Simulation summary

4H-GaSe, -1.2% biaxial strain in the (0001) plane
functional: r²SCAN+D3(BJ)-ATM
calculated VBM–CBM gap: 1.7 eV
lab value: GaSe (P63mc): band gap = 3.5 eV (film, 1 layer, 77 K, scanning tunnelling spectroscopy)

CuAlSe2 (space group Amm2)
functional: DFT (r2SCAN)
calculated VBM–CBM gap: 0.0 eV
lab value: CuAlSe2 (chalcopyrite, I-42d): band gap = 2.67 eV (298 K)

ScIn3O6 (space group R-3)
functional: TPSS
calculated VBM–CBM gap: 2.0 eV

TiReTe4 (space group P-6m2), at 3 GPa
functional: HSEsol
calculated VBM–CBM gap: 0.0 eV

Sn3Ge4Se4Te3 (space group R3m), +2.4% biaxial strain in the (0001) plane
functional: DFT-PBEsol
calculated VBM–CBM gap: 0.2 eV

TaNb2VO10 (space group Pm)
functional: hybrid DFT (HSE06)
calculated VBM–CBM gap: 2.8 eV

GaAlSb2 (space group R3m)
functional: GW (G₀W₀@PBE)
calculated VBM–CBM gap: 0.9 eV

beta-HGaO2, +1% biaxial strain in the (001) plane
functional: mBJ
calculated VBM–CBM gap: 5.3 eV
lab value: HGaO2 (Pnma): band gap = 4.9 eV (nanostructure, UV-vis absorption)

Pb2ZrGeO6 (space group Amm2)
functional: DFT-PBEsol
calculated VBM–CBM gap: 2.4 eV

Cd4ZnS3Se2 (space group R3m), +2.4% biaxial strain in the (0001) plane, other dimensions held
functional: DFT (r2SCAN)
calculated VBM–CBM gap: 1.0 eV

SnSi5Ge6 (space group Pm), -1.6% uniaxial strain along [100]
functional: HSE06@PBE
calculated VBM–CBM gap: 0.7 eV

BiSbTe3, freestanding sheet, +1.5% biaxial strain in its plane
functional: PBE+D3
calculated VBM–CBM gap: 0.7 eV